Benchmark for Ca4IrO6 (R-3c)

Lattice constant a
- calculated, r2SCAN meta-GGA: 9.321 Å
- expt.: 9.303 Å (rhombohedral K4CdCl6-type, single crystal, hexagonal setting, single-crystal X-ray diffraction)

Volume
- calculated, PBE0: 12.76 Å³/atom
- calculated, r2SCAN+rVV10: 12.58 Å³/atom
- calculated, r2SCAN meta-GGA: 12.72 Å³/atom
- calculated, HSE06 hybrid DFT: 12.76 Å³/atom
- expt.: 12.59 Å³/atom (293 K, diffraction)

Lattice constant c
- calculated, r2SCAN meta-GGA: 11.14 Å
- expt.: 11.086 Å (rhombohedral K4CdCl6-type, single crystal, hexagonal setting, single-crystal X-ray diffraction)